Calculated properties

Cs2O6BrCl (Cm, No. 8), (010)-oriented surface, 6.4 Å film by HSE06@PBE -> calculated VBM–CBM gap 5.9 eV
TaC (P63mc), neutral C vacancy (site 2 of 2), 32-atom cell, Ta-rich by PET-OMat-S (machine-learned potential) -> formation energy E_f 0.9 eV
SnGe2Si3N8 (C2, No. 5) by DFT-LDA -> calculated largest gap near E_F 2.338 eV, calculated gap between the highest occupied and lowest unoccupied levels 2.338 eV
PbF2 (Fm-3m, No. 225), (111)-oriented surface, 3.5 Å film by DFT (PBE) -> mean distance to the closest neighbouring atom 2.580 angstrom, film thickness (nucleus to nucleus) 1.638 angstrom, smallest interatomic separation 2.580 angstrom
c-BP, (110)-oriented surface, 6.4 Å film by HSE06 hybrid DFT -> calculated smallest valence-to-conduction band gap at the same k-point 2.342 eV [lab value: BP (F-43m): smallest direct gap = 4.25 eV (film, photo- and electroreflectance)]
KNaLa2Sn4O12 (Pmm2) by DFT (PBE) -> average distance d_avg from Na to the 12 nearest atoms 3.029 angstrom
2H-SnS2, 2D form, 2 layers by r²SCAN+D3(BJ) -> electron affinity χ 5.1 eV [lab value: SnS2 (P-3m1): electron affinity = 4.16 eV (single crystal, 300 K, slight surface contamination, possible band bending, XPS and IPES)]
TiSi3O8 (Immm, No. 71) by r2SCAN meta-GGA -> formation enthalpy -3.0 eV per atom
La4ZrSi2O12 (R-3, No. 148) by r2SCAN meta-GGA -> formation enthalpy -3.5 eV per atom
MgCdTe2 (R3m), neutral Mg-on-Cd antisite, 28-atom cell by DFT-LDA -> calculated largest gap near E_F 1.176 eV, calculated gap between the highest occupied and lowest unoccupied levels 1.176 eV
CoAl2 (I4/mmm, No. 139), (001)-oriented surface, 4.1 Å film by WC -> electronic DOS in a window of about ±0.2 eV centered on the Fermi energy 1.272 states/eV per atom
HfSiTe, Se substituting for Te (SeTe) in a sheet, under +0.5% of biaxial strain in its plane, 1 in 8 by DFT (PBEsol) (remark: doubtful) -> electronic DOS in a window of about ±0.4 eV centered on the Fermi energy 0.266 states/eV per atom